Computed values

According to DFT-PBEsol, Ru3LaSi2 (space group P6/mmm) has an atomic volume of 16.3 A^3/atom. In the lab, Ru3LaSi2 (P63/m) shows a volume of 16.55 Å³/atom (diffraction).

At the PBE0@PBE level, a 2D form of BiSb3S6 (uniaxial strain of +0.5% in the sheet plane, transverse to the shortest primitive vector) (remark: doubtful) shows an E_vac − E_CBM of 3.29 eV.

At the DFT-r2SCAN level, Hf2CSi (space group Pmmn) (pressurized to 12 GPa) shows a lattice parameter along the a axis of 3.203 Å, a unit-cell parameter b of 4.976 Å, a cell length c of 7.352 Å, a density ρ of 11.26 g/cm³, an avg. NN distance rNN of 2.305 Å and a minimum first-shell coordination distance d_min of Hf of 2.230 Å.

According to DFT (LDA), SnPbC2 (space group P-4m2) has an elastic tensor component C44 of 97.95 GPa, a Poisson's ratio (Hill) of 0.229, a longitudinal sound velocity vl (polycrystalline) of 4.940 km/s, an aggregate shear-wave velocity VS of 2.929 km/s and a Debye characteristic temperature from elastic data of 375.2 K.

According to PET-OMat-S (machine-learned potential), HgMoTa2 (space group Fm-3m) (pressurized to 12 GPa) has a lowest Γ-point phonon frequency excluding acoustic modes (imaginary reported as negative) of 120.0 cm⁻¹.

According to CHGNet 0.3.0 (machine-learned potential), Ni10ZrBa (space group P6/mmm) has an atomic volume of 13.9 A^3/atom.

According to DFT-HSE06, a 2D form of GeBi2Te4 (ε_biax = +2% in plane) (remark: doubtful) has an E_vac − E_CBM of 5.09 eV.

At the DFT-PBE level, Sr2HfZrO6 (space group P4/m) (remark: doubtful: it includes the strain energy of another functional's geometry) shows a formation enthalpy of -3.29 eV atom⁻¹.

At the DFT-PBEsol level, rock-salt MgO (+3% equibiaxial strain in (111)) shows a lattice parameter along the a axis of 4.279 Å, a density ρ of 3.419 g/cm³, an avg. NN distance rNN of 2.140 Å, a minimum first-shell coordination distance d_min of O of 2.140 Å, a longest O bond length in the first coordination shell of 2.140 Å and an out-of-plane strain normal to (111) of -1.085 %. Experimentally, unstrained MgO (Fm-3m) has a density of 3.5 g/cm³ (theoretical density). Experimentally, unstrained MgO (rock salt, Fm-3m) has a = 4.2 Å (powder XRD).

At the GFN1-xTB (tight binding) level, hexagonal-diamond Ge (space group P63/mmc) (-1% biaxial strain in the (0001) plane) shows an atomic volume of 24.0 A^3/atom. In the lab, unstrained Ge (Fd-3m) shows a volume of 22.64 Å³/atom (298 K, diffraction).

According to DFT (LDA), Na3SbSeS3 (space group R3m) has a mh* (harmonic average over directions) of 0.875 m_e.

At the DFT-PBE level, β-NiZn (space group Pm-3m) (-3.6% uniaxial strain along [001]) shows a lowest Γ-point phonon frequency excluding acoustic modes (imaginary reported as negative) of 228.5 cm⁻¹.